According to PBEsol, PbGe (space group #44) has a volume of 31.2 Å^3/atom.
At the PET-OMat-S (machine-learned potential) level, antiperovskite Mg₃NSb shows a volume of 16.8 Å^3/atom.
At the PBEsol level, ordered Sn₀.₉Si₀.₁ (space group #160) shows a volume of 33.3 Å^3/atom.
According to GAM, γ-CuTi-type TiAg has a volume of 18.1 Å^3/atom. When TiAg (P4/mmm) is measured, the volume is 17.17 Å³/atom (diffraction).
According to LAK, MgHfPd₂ (space group #225) ((111) in-plane biaxial strain of +1%) has a volume of 17.9 Å^3/atom.
At the SevenNet-0 (machine-learned potential) level, Y₂Ag₂Sn (space group #10) (remark: doubtful: it relaxed to a cell whose proportions differ from the given one's by over 8%) shows a volume of 23.9 Å^3/atom.
At the BLYP+D3 level, Mg2CdZnS4 (space group Cm) shows a volume of 23.0 Å^3/atom.
According to B1WC, ordered MgSi₀.₅Ge₀.₅Sb₂ (space group #82) has a volume of 30.1 Å^3/atom.
At the LDA level, Zn₆S₃SeTe₂ (space group #156) shows a volume of 22.0 Å^3/atom.
At the SevenNet-0 (machine-learned potential) level, ordered In₀.₄Al₀.₆As₀.₄Sb₀.₆ (space group #160) ((0001) in-plane biaxial strain of -4.5%) shows a volume of 28.5 Å^3/atom.
At the PBEsol level, Ca₇MgSi₄ (space group #215) shows a volume of 28.6 Å^3/atom.
According to PET-OMAD-S (machine-learned potential), Al₃NPSb (space group #8) has a volume of 18.3 Å^3/atom.